First-principles data

CdZn2STe2 (I-4m2), +3% uniaxial strain along [001], other dimensions held by MACE-MPA-0 (machine-learned potential) (remark: without LO-TO splitting) → top optical phonon 230 cm⁻¹
Sc2AuAl3 (R-3m, rhombohedral) by r²SCAN → resistivity times mean free path, ρλ (along c) 8.272 10⁻¹⁶ Ω m²
YPt2Cu (P4/mmm, tetragonal) by HSE06 (remark: without LO-TO splitting) → top optical phonon 203 cm⁻¹
ordered In0.5Ga0.5Se (P3m1, trigonal), +4.5% [11-20]/[0001] shear strain by HSE06+D3 → computed band gap 1.33 eV
YPd2Al3 (P6/mmm) by r²SCAN → energy of formation -0.92 eV per atom
Hg3SeTe2 (I-4m2, tetragonal) by PET-OMAD-S (machine-learned potential) → volume 32.7 Å³ per atom
Hf2Zr2CN (Cmmm, orthorhombic) by PBEsol (remark: without LO-TO splitting) → top optical phonon 618 cm⁻¹
Heusler TaNi2Al by RPA@PBEsol (remark: doubtful: it includes the strain energy of another functional's geometry) → energy of formation -0.42 eV per atom
CsI (Fm-3m) by PET-OMAD-S (machine-learned potential) → Poisson's ratio (Hill average) 0.320, longitudinal speed of sound in a polycrystal 1.914 km/s, transverse speed of sound in a polycrystal 0.985 km/s, elastic Debye temperature 86.06 K [measured: CsI (CsCl type, Pm-3m): Poisson's ratio 0.26, longitudinal speed of sound 2.225 km/s (286 K, Hill average from single-crystal constants, ultrasonic pulse), transverse speed of sound 1.276 km/s (286 K, Hill average from single-crystal constants, ultrasonic pulse); CsI (Pm-3m): Debye temperature 114 K (from elastic constants)]
ScAuSn (P63mc) by optPBE-vdW → volume 22.1 Å³ per atom [measured: ScAuSn (F-43m): volume 22.04 Å³/atom (diffraction)]
P2SSe2 (C2/m, monoclinic), fixed As2SSe2 cell by HSE06+D3(BJ) → computed smallest direct gap 0.873 eV
ScNiAs (F-43m, cubic), under biaxial strain of -0.5% in the (001) plane by PBEsol → energy relative to the unstrained cell 0.677 meV/atom, mean in-plane stress, positive in tension -1.232 GPa
VNbMoP3 (R3), -0.8% biaxial strain in the (0001) plane by SevenNet-0 (machine-learned potential) → lowest optical phonon at the zone centre (negative if imaginary) 109.3 cm⁻¹
Cs3RbAu2P2 (Pm) by PBEsol → transverse speed of sound in a polycrystal 1.074 km/s, elastic Debye temperature 112.4 K
In4Sb3P (Cm) by PBEsol → bulk modulus 46 GPa
Ba2IrNiO6 (Fm-3m, cubic) by vdW-DF-C09 → volume 12.8 Å³ per atom
Sr2CAs2ClBr (Cm), -1% uniaxial strain along [010] by HSE06 → lowest optical phonon at the zone centre (negative if imaginary) 36.06 cm⁻¹
Lu2Pd2PBiO2 (P4mm, tetragonal) by PBEsol (remark: without LO-TO splitting) → top optical phonon 538 cm⁻¹
Na2YSbSe4 (P2/m, monoclinic) by MACE-MPA-0+D3(BJ) (machine-learned potential) → bulk modulus 43 GPa
AgInSnTe3Se (P1, triclinic) by mBJ → computed smallest direct gap 1.186 eV
CaFeRuGe2 (I-4m2, tetragonal) by optB86b-vdW → density of states within about 0.2 eV of the Fermi level 0.742 states/eV per atom, spin polarisation near the Fermi level -51.44 %, largest spin moment on one atom 1.821 μB
MnCuGa (P6_3/mmc, hexagonal), under biaxial strain of +1.6% in the (11-20) plane by PBEsol+DMFT → largest lasting moment of a d shell in the paramagnet 3.358 μB, largest instantaneous moment of a d shell 3.542 μB
TaWN (P31m, trigonal) by MACE-MPA-0 (machine-learned potential) → shear modulus (Hill average) 100.2 GPa, Young's modulus (Hill average) 267.2 GPa, elastic constant C11 382.4 GPa, elastic constant C12 184.4 GPa, elastic constant C13 220.2 GPa, elastic constant C33 393.7 GPa
ordered K0.5Rb0.5AlTe2 (P2/m, monoclinic) by PET-OMAD-S (machine-learned potential) → energy of formation -0.72 eV per atom
Rh2PdZn3 (P4/mmm, tetragonal), P = 12 GPa by PBEsol+DMFT → largest lasting moment of a d shell in the paramagnet 0.056 μB, largest instantaneous moment of a d shell 1.027 μB, mass enhancement of the quasiparticles 1.114
beta-cristobalite silicon(IV) oxide (I-42d, tetragonal) by PBEsol → energy relative to the P3121 structure -3.95 meV/atom
KClF2 (P6_3/mmc, hexagonal) by HSE06 → computed smallest direct gap 5.269 eV
TaNbAgCl12 (P1) by r²SCAN+D3(BJ)-ATM (remark: doubtful: the average over energy may be far from the value at the Fermi level itself, and can even change the other way) → density of states within about 0.4 eV of the Fermi level 0.198 states/eV per atom
CdGdNiGe2 (F222, orthorhombic) by PBEsol+DMFT → largest lasting moment of a d shell in the paramagnet 0.034 μB, largest instantaneous moment of a d shell 0.953 μB, mass enhancement of the quasiparticles 1.133
ordered Ca2Se0.5S2.5 (Cm, monoclinic), fixed Ba4SeS5 cell by r²SCAN (remark: without LO-TO splitting) → top optical phonon 389 cm⁻¹
TiSn3SSe7 (P3m1, trigonal) by r²SCAN+D3(BJ) (remark: without LO-TO splitting) → top optical phonon 328 cm⁻¹
NbNi5 (F-43m, cubic) by PBEsol → energy of formation -0.22 eV per atom